DFT results

crystal	symmetry	functional	result	lab value
rhombohedral Pa3ThO8	R-3m	r2SCAN	ε′(633 nm) 1.3; optical dielectric constant (imaginary part, 633 nm) 1.6	-
hexagonal CuMg3Y3Ge2	P-62m	r2SCAN	average Bader volume per Y atom 17.6 Å3; average Bader volume per Mg atom 7.6 Å3; average Bader volume per Cu atom 43.1 Å3; average Bader volume per Ge atom 37.4 Å3	-
NbSn2	Fddd	r2SCAN	calculated energy gap including spin-orbit interaction 0.00 eV	band gap = 0 eV (a metal, no gap)
orthorhombic PdRh3Ti4	Pmma	r2SCAN	magnetic moment per atom 0.00 μ_B/atom	-